DFT-LDA run on Ga4Al3N4Sb3 [Cm] finished: average DOS within approximately ±0.4 eV of the Fermi level = 0.176 states/eV per atom
PET-OMat-S (machine-learned potential) run on spinel CdLu2Se4, +1% biaxial strain in the (110) plane finished: strain energy = 1.538 meV atom⁻¹, average of the two in-plane principal stresses (tension taken as positive) = 0.873 GPa
WC run on BiNbLi2O6 [R3] (remark: doubtful: it includes the strain energy of another functional's geometry) finished: E_form = -1.84 eV/atom
GFN1-xTB (tight binding) run on In4NP3 [R3m], -3% uniaxial strain along [1-100], other dimensions held finished: strain energy = 7.306 meV atom⁻¹, stress along the uniaxial loading direction (positive for tension) = -3.193 GPa
DFT (PBE) run on RuMn3Ge4 [R3], at 4 GPa finished: average DOS within approximately ±0.2 eV of the Fermi level = 0.531 states/eV per atom, spin polarisation in the vicinity of the Fermi level = -22.22 %, largest atomic spin magnetic moment = 2.300 Bohr magnetons
DFT (PBEsol) run on GeSi3O8 [Immm], +1.5% biaxial strain in the (001) plane (remark: without LO-TO splitting) finished: highest optical phonon frequency at Γ = 884 cm⁻¹
PET-OMat-S (machine-learned potential) run on CuBiS2 [P4/mmm] finished: average volume per atom = 21.0 Å3/atom; vs experiment: CuBiS2 (Pnma): volume 21.85 Å³/atom (diffraction)
DFT (PBEsol) run on VNb2TaO10 [Pm] finished: unit cell dimension a = 3.924 Å, lattice constant b = 3.772 Å, cell parameter along the c axis = 12.65 Å, density = 5.123 g/cm^3, avg. NN distance r_NN = 1.827 Å, angle β between the conventional lattice vectors a and c = 90.05 degrees